Computed values

rubidium magnesium scandium chloride (RbMgScCl6) (#149) by PBEsol (remark: without LO-TO splitting) -> maximum zone-center phonon frequency (no LO-TO splitting) 346 1/cm
LaCuGa2Al4 intermetallic (#123) by HSE06 -> second-order elastic constant C33 163.9 GPa, second-order elastic constant C44 60.31 GPa, Poisson's ratio from the Hill-averaged bulk and shear moduli 0.264, polycrystalline P-wave velocity 5.411 km s⁻¹, transverse acoustic velocity v_T in polycrystalline form 3.063 km s⁻¹, elastic-constant Debye temperature T_D 382.1 K
strontium copper zinc oxide (Sr2CuZnO4) (#123) by CHGNet 0.3.0 (machine-learned potential) (remark: without LO-TO splitting) -> maximum zone-center phonon frequency (no LO-TO splitting) 628 1/cm
TiNbVW intermetallic (#216), biaxially strained by -1.5% in the (001) plane by PBEsol+SOC -> calculated energy gap 0.00 eV
InBP2 (R3m), +2.4% uniaxial strain along [1-100] by rMS-RPBEl -> calculated lowest direct bandgap 0.413 eV
Cu3Au3Ga2 intermetallic (#69) by r2SCAN -> DOS within ~0.4 eV of E_F 0.295 states/eV per atom, highest Gamma-point phonon wavenumber of the calculated cell 197.0 1/cm
Ir2BiSbP2 (#4) by PET-OMat-S (machine-learned potential) -> cell volume per atom 19.6 Å^3/atom
indium gallium nitride (In2GaN3) (#164) by PBEsol (remark: doubtful) -> conduction-band effective mass 0.22 m0
rock-salt ZnO (#225), +1.5% uniaxial strain parallel to [001] by PBEsol -> cell volume per atom 9.8 Å^3/atom; vs experimental value: unstrained ZnO (P63mc): volume 11.90 Å³/atom (298 K, diffraction)
ordered In0.5Ga0.25Al0.25As0.75P0.25 (#8) by r2SCAN+D3(BJ) -> calculated energy gap 0.93 eV
Y2Ni2Ga intermetallic (#71), (001) biaxial strain, ε_∥ = +1.5%, ε_⊥ = 0 by r2SCAN (remark: without LO-TO splitting) -> maximum zone-center phonon frequency (no LO-TO splitting) 184 1/cm
2H-WSe2 by LDA -> cell volume per atom 19.5 Å^3/atom; vs experimental value: volume 20.26 Å³/atom (diffraction)
RhPt2Zn intermetallic (#65), biaxially strained by -3% in the (001) plane by r2SCAN+SOC -> calculated energy gap 0.00 eV
platinum iridium silicide (Pt2IrSi3) (#123) by LDA (VWN) -> DOS within ~0.2 eV of E_F 0.444 states/eV per atom
titanium copper sulfide (TiCu3S4) (#121) by r2SCAN+SOC (remark: doubtful: it includes the strain energy of another functional's geometry) -> formation energy per atom -0.76 eV atom⁻¹
Ni3Rh intermetallic (#221) by HSE06 -> cell volume per atom 11.9 Å^3/atom